Computed values

NiFe (101) surface in I41/amd, 12.5 Å thick by HSE12s → theoretical band gap 0.0 eV
LuCuCoAsP in C2221 by r²SCAN → theoretical band gap 0.0 eV
BiTeSe4 in P2/m, free-standing 2D crystal, number of layers: 2 by HSE06+D3(BJ) → theoretical band gap 0.0 eV
PtAgO2 (110) surface in C2/m, 8.8 Å thick by r²SCAN (remark: doubtful: the gap is so narrow that the bands may be crossed or inverted) → theoretical band gap 0.1 eV
AgInSTe (010) surface in Cc, 4.3 Å thick by MS1 → theoretical band gap 2.0 eV
LaY5Al4 (110) surface in P4/mmm, 7.5 Å thick by HSE06 → theoretical band gap 0.0 eV
In3Sb2 (10-10) surface in P-3m1, 12.7 Å thick by r²SCAN+SOC → theoretical band gap 0.0 eV
Ti2RuNiSb2 (110) surface in I-42d, 8.5 Å thick by HISS → theoretical band gap 0.9 eV
TaV4Ga3 (010) surface in Immm, 10.3 Å thick by r²SCAN+SOC → theoretical band gap 0.0 eV
Fr3IrF6 in Fm-3m by HSE12s → theoretical band gap 4.2 eV
MgPb2SnSe4 (010) surface in C2/m, 10.4 Å thick by HSE12 → theoretical band gap 0.9 eV
PtAg5 in P-62m, (10-10) surface, 8.5 Å film by HSE06 → theoretical band gap 0.0 eV
Rb2MgClBr3 in Immm by GW (G₀W₀@HSE06) → theoretical band gap 6.8 eV
Co3RhSb8 in P1 by HSE06 → theoretical band gap 0.0 eV
Bi3InSe6 (010) surface in P21/m, 6.2 Å thick by PBEsol → theoretical band gap 1.1 eV [experiment: Bi1.5In0.5Se3 (alloy, R-3m): band gap 0.6 eV (film, optical)]
Y8ZnAl2 (100) surface in C2/m, 8.8 Å thick by HISS → theoretical band gap 0.0 eV
MnSeF in P3m1 by TM → theoretical band gap 0.0 eV
BaAuSn (11-20) surface in P-6m2, 12.2 Å thick by HSE06 → theoretical band gap 0.0 eV
Mg2Ta2O7 (010) surface in P-1, 5.1 Å thick by HSE06 → theoretical band gap 5.7 eV
BaAg2 in P6/mmm by HSE12 → theoretical band gap 0.0 eV
Ga3NAsSb in Imm2, (010) surface, 5.9 Å film by MS-PBEl → theoretical band gap 0.0 eV
Sc2Se (10-11) surface in P63/mmc, 8.9 Å thick by HSE06 → theoretical band gap 0.0 eV
Cd2GeSe4 (101) surface in I-42m, 15.7 Å thick by HSE06 → theoretical band gap 2.4 eV
YScIn2N4 in I-4m2 by vdW-DF3-opt1 → theoretical band gap 1.1 eV